{"formula": "FeRhF₆", "sg": "R3̄, rhombohedral", "xc": "DFT-r2SCAN", "magnetization M [μ_B/atom]": 0.62}
{"formula": "antiperovskite Ti₃AlC", "xc": "DFT-r2SCAN", "DOS near E_F (about ±0.2 eV) [states/eV per atom]": 0.573}
{"formula": "Ruddlesden-Popper Ba₂SnO₄", "xc": "rigid-ion Morse (force field)", "cell volume per atom [Å³ per atom]": 16.4, "lab value": "volume 16.17 Å³/atom (diffraction)"}
{"formula": "HgO", "sg": "R3m, rhombohedral", "xc": "DFT-r2SCAN", "density ρ [g/cm^3]": 10.23, "mean nearest-neighbour distance [Å]": 2.232, "cell length a [Å]": 3.808, "average Hg-site bond length (4 nearest neighbors) [Å]": 2.278, "lab value": "HgO (Pnma): density 11.3 g/cm³"}
{"formula": "ZnHg4Se2Te3", "sg": "I-4m2", "xc": "DFT-PBEsol", "lowest zone-center optical phonon frequency (negative if imaginary) [cm⁻¹]": 16.99}
{"formula": "ScGeSbS₄", "sg": "R3m, rhombohedral", "xc": "r²SCAN+rVV10", "harmonic average of the effective mass of holes over crystal directions [m_e]": 0.687}
{"formula": "Ga₅AlP₄As₂", "sg": "P3m1, trigonal", "case": "[112̄0] axis strained uniaxially by +2%", "xc": "DFT-HSE06", "calculated min. direct gap [eV]": 1.502, "total energy per atom referenced to zero strain [meV per atom]": 3.232, "stress along the uniaxial loading direction (positive for tension) [GPa]": 2.369}
{"formula": "Ag₂Pd₃Sn₂", "sg": "R3m, rhombohedral", "xc": "PET-OMAD-S (machine-learned potential)", "elastic modulus C44 [GPa]": 18.47, "Poisson's ratio from the Hill-averaged bulk and shear moduli": 0.409, "aggregate compressional wave velocity V_P [km s⁻¹]": 3.807, "polycrystalline shear wave velocity [km s⁻¹]": 1.494, "Debye temperature from elastic constants [K]": 192.8}
{"formula": "HfMnAu₄", "sg": "C2/m, monoclinic", "xc": "LDA (VWN)", "DOS near E_F (about ±0.2 eV) [states/eV per atom]": 0.394, "near-E_F spin polarization [%]": 25.52, "maximum local spin moment [μB]": 3.978}
{"formula": "RhAlCu₆", "sg": "P4/mmm, tetragonal", "xc": "DFT-r2SCAN", "remark": "doubtful", "DOS near E_F (about ±0.2 eV) [states/eV per atom]": 0.260}
{"formula": "Cd5STeSe3", "sg": "P1", "xc": "Stillinger-Weber (force field)", "cell volume per atom [Å³ per atom]": 28.3}
{"formula": "HfCuAl", "sg": "P6̄m2, hexagonal", "xc": "DFT-HSE06", "lowest zone-center optical phonon frequency (negative if imaginary) [cm⁻¹]": 50.45}